{"compound": "cubic K2SeBr6", "space_group": "Fm-3m, no. 225", "system": "+0.5% biaxial strain in the (001) plane", "method": "GGA-PBEsol", "V/N [Å^3/atom]": 30.9, "experiment": "unstrained K2SeBr6 (Fm-3m): volume = 30.91 Å³/atom (diffraction)"}
{"compound": "rock-salt YBi", "method": "GGA-PBEsol", "V/N [Å^3/atom]": 30.4}
{"compound": "W2Mo2S7Se", "space_group": "P3m1", "method": "GFN1-xTB (tight binding)", "remark": "doubtful: it relaxed to a cell whose proportions differ from the given one's by over 8%", "V/N [Å^3/atom]": 17.5}
{"compound": "monoclinic CoV2O6 (cobalt vanadium oxide)", "space_group": "C2/m, no. 12", "method": "GGA-PBEsol", "V/N [Å^3/atom]": 12.4, "experiment": "CoV2O6 (C2): volume = 11.12 Å³/atom (diffraction)"}